[GGA-PBEsol] GaSn (I-4m2, no. 119): volume per atom = 23 Å^3/atom
[LDA] SnSTe (P21/m, no. 11), +3% (010) biaxial strain: electronic DOS in a window of about ±0.2 eV centered on the Fermi energy = 0.272 states/eV per atom
[GGA-PBE] w-BN (P63mc) (remark: doubtful: it includes the strain energy of another functional's geometry): energy relative to the P63/mmc phase = 75.13 meV per atom
[MEAM (force field)] Cu3Au-type TiPt3 (remark: without LO-TO splitting): highest phonon wavenumber at q = 0 (without LO–TO splitting) = 304 cm⁻¹
[MACE-MPA-0 (machine-learned potential)] TaSbO5 (I4mm, no. 107) (remark: without LO-TO splitting): highest phonon wavenumber at q = 0 (without LO–TO splitting) = 951 cm⁻¹
[GGA-PBEsol] TaNb2P3 (Cm, no. 8), 42% unlike-species pairs, Cm ordering: enthalpy of formation = -1.1 eV/atom
[GGA-PBE] Rb2WCl6 (Fm-3m, no. 225) (remark: doubtful): cell length a = 10.19 Å; vs measured: a = 10.02 Å (synchrotron powder X-ray diffraction)
[GGA-PBE] ordered Sn0.5Si0.5O2 (I-4, no. 82), fixed GeSiO4 cell: calculated bandgap energy = 3.2 eV
[SevenNet-0 (machine-learned potential)] strontium cerate (P3m1, no. 156), -4.5% (0001) biaxial strain: strain-induced change in total energy = 48.62 meV per atom, direction-averaged in-plane stress σip (positive for tension) = -11.70 GPa
[r2SCAN+rVV10] Hf2Ti5N7 (C2/m, no. 12), 52% unlike-species pairs, C2/m ordering (remark: doubtful: it includes the strain energy of another functional's geometry): enthalpy of formation = -2.0 eV/atom
[GGA-PBE] Fe6Co (C2/m, no. 12), under uniaxial strain of -0.5% in the [001] direction: volume per atom = 11 Å^3/atom
[GGA-PBE] Sc4Te3 (R-3m, no. 166): volume per atom = 26 Å^3/atom
[PET-OMat-S (machine-learned potential)] Fe2Co3Pt (Cmmm, no. 65), -1.6% (100) biaxial strain: volume per atom = 12 Å^3/atom
[optB88-vdW] Mg5Zn2O7 (R-3m), -2.25% uniaxial strain along [11-20], other dimensions held: harmonic mean of the directional hole effective masses = 1.125 m_e
[vdW-DF] Sr2ZrPbO6 (Amm2): harmonic mean of the directional hole effective masses = 1.874 m_e
[rSCAN] Mg2ZrTiO6 (P4/mmm) (remark: doubtful): harmonic mean of the directional hole effective masses = 1.599 m_e